Q: What does PBEsol give for Cd8Mg2SeSTe8 (space group P1)?
A: The CBM effective mass is 0.08 m0.

Task: estimate the LDA result for As_Ge in stannite copper cadmium germanium selenide (space group I-42m) (1/5 substitution) (remark: doubtful: the moment doesn't fit the electron count, so bands are partly filled on this k-mesh).
Answer: total spin moment per cell 0.625 μ_B and largest atomic spin magnetic moment 0.039 μ_B

Q: What does TASK give for Fe2P2O7 (space group P21/c)?
A: The largest atomic spin magnetic moment is 3.746 μ_B.

Q: What does TASK give for P_N in LaZrN2 (space group R-3m) (1/14 substitution)?
A: The N(E) within ~0.4 eV of EF is 0.253 states/eV per atom.

Q: What does r²SCAN give for neutral v_Ca (site 1 of 2) in Ca3Pt4Ga4 (space group I-42m) (33-atom host supercell)?
A: The N(E) within ~0.4 eV of EF is 0.370 states/eV per atom.

Task: estimate the DD-RSH-CAM result for S substituting for Cl in CsICl6 (space group R-3m) (1 in 24).
Answer: calculated energy gap between occupied and unoccupied states 2.828 eV, total spin moment per cell 1 μ_B and largest atomic spin magnetic moment 0.762 μ_B

Q: What does r²SCAN-L give for a (001)-oriented film of ScGe (scandium monogermanide) (~10 Å thick, outermost Sc replaced by Y)?
A: The N(E) within ~0.2 eV of EF is 0.740 states/eV per atom.

Task: estimate the LDA result for Fe5CoNi2 (space group P2/m) (far configuration).
Answer: N(E) within ~0.4 eV of EF 0.910 states/eV per atom, spin polarisation in the vicinity of the Fermi level -59.97 %, total spin moment per cell 32.94 μ_B and largest atomic spin magnetic moment 2.738 μ_B

Q: What does SevenNet-0 (machine-learned potential) give for Cs2K2ZnBi2 (space group R-3m)?
A: The cell volume per atom is 53.3 A^3/atom.

Task: estimate the PBEsol result for a ZnVO3(010) slab (space group Cmcm) (film thickness 5.1 Å).
Answer: surface energy γ 0.76 J m-2

Q: What does r²SCAN give for a neutral Mg-on-Rh antisite in MgRh2PdB (space group P4/mmm) (30-atom cell)?
A: The average outward movement of the atoms coordinating the defect site is 0.149 Å and the largest atomic shift in the host crystal is 0.184 Å.

Q: What does PET-OMAD-S (machine-learned potential) give for an ordered Mg0.5Zn0.5Sc(110) slab (space group Fm-3m) (film thickness 4.8 Å)?
A: The surface energy γ is 1.07 J m-2.

Task: estimate the optB88-vdW result for NbVB (space group I4/mmm).
Answer: N(E) within ~0.2 eV of EF 0.472 states/eV per atom

Task: estimate the PET-OMat-S (machine-learned potential) result for Y2BiPS2 (space group P-4m2).
Answer: cell volume per atom 22.4 A^3/atom

Task: estimate the PBEsol result for Zr substituting for La in LaAu3As2 (space group P-1) (1 in 4).
Answer: N(E) within ~0.4 eV of EF 0.291 states/eV per atom

Q: What does MACE-MPA-0 (machine-learned potential) give for Zr2Ta3Si4 (space group P21/c)?
A: The bulk modulus is 193 GPa.

Task: estimate the r²SCAN0 result for Sb substituting for Ta in Ta2VO6 (space group P42/mnm) (1 in 8) (remark: not the ground state; doubtful).
Answer: calculated maximum gap around the Fermi energy 2.215 eV and calculated energy gap between occupied and unoccupied states 2.215 eV

Task: estimate the r²SCAN+SOC result for neutral v_Ca in Ca4Au3Sb (space group I4/mmm) (32 atoms per supercell, pure elements as reference) (remark: doubtful: it includes the strain energy of another functional's geometry).
Answer: E_form 2.10 eV

Task: estimate the GAM result for neutral Ga_Sb in GaBAsSb (space group Pmm2) (32-atom host supercell).
Answer: N(E) within ~0.4 eV of EF 0.092 states/eV per atom

Q: What does PBEsol give for a (11-20) film of MgScIr2Ga2 (about 9 Å thick, with Ge for the outermost Ga) (remark: doubtful)?
A: The N(E) within ~0.2 eV of EF is 0.474 states/eV per atom.

Q: What does HSE06 give for Sc_Ti (next to 4 Pd and 4 Ti) in Ti2PdZn (space group F-43m) (1/16 substitution)?
A: The N(E) within ~0.4 eV of EF is 0.521 states/eV per atom, the spin polarisation in the vicinity of the Fermi level is 27.79 %, the total spin moment per cell is 19.15 μ_B and the largest atomic spin magnetic moment is 1.423 μ_B.

Q: What does vdW-DF2 give for Ca3PBrCl2 (space group P4/mmm)?
A: The ΔEf is -2.32 eV atom⁻¹.

Task: estimate the r²SCAN result for Sb_Te (4-fold site) in Cs2Te3 (space group Immm) (1/21 substitution).
Answer: energy of substitution 0.45 eV

Task: estimate the LDA result for Ti_Sc in ScInGaN3 (space group P-3m1) (1/8 substitution) (remark: doubtful).
Answer: total spin moment per cell 0.013 μ_B and largest atomic spin magnetic moment 0.008 μ_B

Task: estimate the AM05 result for O substituting for N in HfTiN (space group P3m1) (1 in 9).
Answer: N(E) within ~0.4 eV of EF 0.751 states/eV per atom

Q: What does r²SCAN give for Hf substituting for Bi in Ba2ScBiO6 (space group Fm-3m) (1 in 4) (remark: doubtful)?
A: The energy of substitution is -6.66 eV.

Experimentally, HfN (Fm-3m) has a work function of 3.7 eV.
Task: estimate the PBEsol result for the (10-10) facet of HfN (hafnium mononitride) (space group P6_3/mmc) (film thickness 10.8 Å).
Answer: vacuum work function 3.80 eV

Q: What does SOGGA give for neutral v_Co in RhCoP (space group P4/nmm) (24 atoms per supercell, pure elements as reference) (remark: doubtful: it includes the strain energy of another functional's geometry)?
A: The E_form is 1.34 eV.

Task: estimate the HSE06 result for Cd3ZnSe3Te (space group Cm).
Answer: shortest interatomic distance d_min 2.492 Å

Q: What does r²SCAN+D3(BJ)-ATM give for a Fr2MoOCl5(100) slab (space group I4mm) (film thickness 14.5 Å)?
A: The largest atomic spin magnetic moment is 0.468 μ_B.

Q: What does EAM (force field) give for TiPdAu2 (space group Pmmn)?
A: The lowest Γ-point phonon frequency excluding acoustic modes (imaginary reported as negative) is 53.45 cm⁻¹.

As measured, undoped AgAlS2 (I-42d) has a band gap of 3.19 eV (single crystal, 300 K, thermoreflectance).
Task: estimate the WC result for Hg substituting for Al in AgAlS2 (space group P3m1) (1 in 9).
Answer: calculated maximum gap around the Fermi energy 1.161 eV and calculated energy gap between occupied and unoccupied states 0.000 eV